DFT results

Task: estimate the revPBE result for marcasite-type ruthenium diarsenide (space group Pnnm, No. 58).
Answer: unit-cell parameter a 5.502 Å, b-axis lattice constant 6.264 Å and c 3.024 Å
Measurements on it find a = 5.41, b = 6.17 Å (on the paper's own axes).

Task: estimate the r2SCAN0 result for trirutile zinc antimonate.
Answer: unit-cell parameter a 4.644 Å and c 9.205 Å
In experiments on ZnSb2O6 (P42/mnm), a = 4.67, c = 9.26 Å (trirutile).

Q: What does LAK give for Bi4GeTe7 (space group P-3m1)?
A: The unit-cell parameter a is 4.503 Å and the c is 25.496 Å.
Experimentally, it has a = 4.352, c = 23.925 Å (hexagonal).

Q: What does r2SCAN give for orthorhombic BaZn<sub>2</sub>As<sub>2</sub>?
A: The unit-cell parameter a is 10.052 Å, the b-axis lattice constant is 4.255 Å and the c is 10.892 Å.
When it is measured, a = 10.01, b = 4.246, c = 10.91 Å (diffraction, on the paper's own axes).

Task: estimate the SCAN result for lead tetraborate (space group Pmn2<sub>1</sub>, No. 31).
Answer: unit-cell parameter a 10.832 Å, b-axis lattice constant 4.448 Å and c 4.243 Å
When it is measured, a = 10.86, b = 4.463, c = 4.251 Å (293 K, diffraction, on the paper's own axes).

Q: What does PBE give for tetragonal CsAuI<sub>3</sub> perovskite?
A: The unit-cell parameter a is 8.463 Å and the c is 12.511 Å.
Experimentally, it has a = 8.284, c = 12.092 Å (297 K, diffraction).

Q: What does revPBE+D3 give for RbAg<sub>2</sub>SbS<sub>4</sub> (space group P3<sub>2</sub>21, No. 154)?
A: The unit-cell parameter a is 6.579 Å and the c is 16.497 Å.
In experiments on RbAg2SbS4 (P3221), a = 6.63, c = 16.7 Å (diffraction).

Q: What does OFR2 give for beta-germanium disulfide (space group P2<sub>1</sub>/c, No. 14)?
A: The unit-cell parameter a is 6.748 Å, the b-axis lattice constant is 16.217 Å, the c is 11.927 Å and the β is 90.72 deg.
In the lab, it shows a = 6.695, b = 16.037, c = 11.423 Å (monoclinic layered, single crystal, 300 K, single-crystal X-ray diffraction, on the paper's own axes).